At the HSE06@PBE level, B4As3Sb [Cm] shows a computed smallest direct gap of 1.922 eV.
According to PET-OMat-S (machine-learned potential), ThCu2Sn2 [P4/nmm] (+2% biaxial strain in the (001) plane) has an energy relative to the unstrained cell of 4.280 meV/atom and a mean in-plane stress, positive in tension of 1.641 GPa.
According to PET-MAD-S 1.6 (machine-learned potential), the yttrium gallium nitride YGaN2 [#123] has an elastic constant C44 of 113.7 GPa.
According to PBE+D3(BJ), NbWS2Te2 [#156] (uniaxial strain ∥ [1-100]: +2.4%, transverse dimensions constant) has a density of states within about 0.2 eV of the Fermi level of 0.636 states/eV per atom, an energy relative to the unstrained cell of 5.412 meV/atom and a uniaxial stress, positive in tension of 3.549 GPa.
At the GGA-PBEsol level, the indium aluminum oxide InAlO3 [#155] (biaxially strained by -2.25% in the (11-20) plane) shows an electron effective mass of 0.26 electron masses.
At the DFT-LDA level, TaSi2C3 [#44] (remark: doubtful: it includes the strain energy of another functional's geometry) shows a formation energy of 0.11 eV per atom.
According to PET-OMat-S (machine-learned potential), BiRuLa2O6 [R3] (at 7.5 GPa) has a volume of 14.0 Å³ per atom.
According to GGA-PBE, HfSiC2 [P3m1] has a density of 7.221 g/cm³, a mean distance to the nearest neighbour of 1.993 Å, a lattice constant a of 3.324 Å, a lattice constant c of 16.63 Å and a mean distance from the Hf site to its 4 nearest neighbours of 2.130 Å.
In the lab, CuCrS2 (R3m) shows a band gap of 0.83 eV (nanostructure, UV-vis-NIR absorption). According to GGA-PBE, CuCrS2 (copper chromium disulfide) [#160] (biaxially strained by +2% in the (0001) plane) has a computed band gap of 0.25 eV.
According to GGA-PBE, the platinum nickel silicide PtNi3Si4 [#146] has a volume of 12.5 Å³ per atom.
At the PET-MAD-S 1.6 (machine-learned potential) level, W3MoO12 [Amm2] (-1% uniaxial strain along [100]) shows an energy relative to the unstrained cell of 0.849 meV/atom and a uniaxial stress, positive in tension of -2.017 GPa.
At the GGA-PBEsol level, MnPtTe2 [Imm2] shows a magnetic moment of 0.87 μB per atom.
At the GGA-PBEsol level, the hafnium zirconium vanadium nitride HfZr3V2N6 [#164] (remark: doubtful) shows a volume of 10.9 Å³ per atom.
At the GGA-PBEsol level, the strontium lead titanium sulfide SrPbTi2S6 [#123] (at 3 GPa) shows a volume of 20.2 Å³ per atom.
Experimentally, CoAl (Pm-3m) has a Young's modulus of 300 GPa. At the GGA-PBE level, B2 CoAl [Pm-3m] shows a density of states within about 0.2 eV of the Fermi level of 0.447 states/eV per atom, a mean Fermi velocity of 3.081 10⁵ m/s, a shear modulus (Hill average) of 109.7 GPa, a Young's modulus (Hill average) of 273.5 GPa, an elastic constant C11 of 280.4 GPa and an elastic constant C12 of 129.6 GPa.
At the EAM (force field) level, TiTaAl2 intermetallic [#156] (biaxially strained by -2.4% in the (0001) plane) (remark: doubtful: it relaxed to a cell whose proportions differ from the given one's by over 8%) shows a volume of 16.9 Å³ per atom.
According to PET-MAD-S 1.6 (machine-learned potential), the gold carbide Au4C3 [#166] (remark: doubtful: it relaxed to a cell whose proportions differ from the given one's by over 8%; without LO-TO splitting) has a highest zone-center phonon of 493 cm⁻¹.
According to EAM (force field), hexagonal close-packed ruthenium (at 8 GPa) (remark: without LO-TO splitting) has a highest zone-center phonon of 310 cm⁻¹.
According to MS2, HfTi7Si7Ge [#6] has a density of states within about 0.4 eV of the Fermi level of 0.367 states/eV per atom.
Experiment gives unstrained TiNBr (Pmmn) a volume of 18.26 Å³/atom (diffraction). At the MACE-MPA-0+D3(BJ) (machine-learned potential) level, α-titanium nitride bromide (uniaxially strained by -3% along [001]) shows a volume of 17.6 Å³ per atom.
At the GGA-PBE level, WN (tungsten mononitride) [#194] shows a density of states within about 0.2 eV of the Fermi level of 0.401 states/eV per atom and a mean Fermi velocity of 8.017 10⁵ m/s.
At the DFT-LDA level, TiSiO4 (titanium orthosilicate) [#65] shows a computed smallest direct gap of 0.972 eV.
At the GGA-PBEsol level, NaAuC2N2 [#148] (biaxially strained by -0.5% in the (0001) plane) (remark: doubtful) shows a hole mass (harmonic mean over directions) of 0.307 m_e.
At the revPBE level, rhombohedral aluminum carbide [#166] shows an electron effective mass of 0.34 electron masses.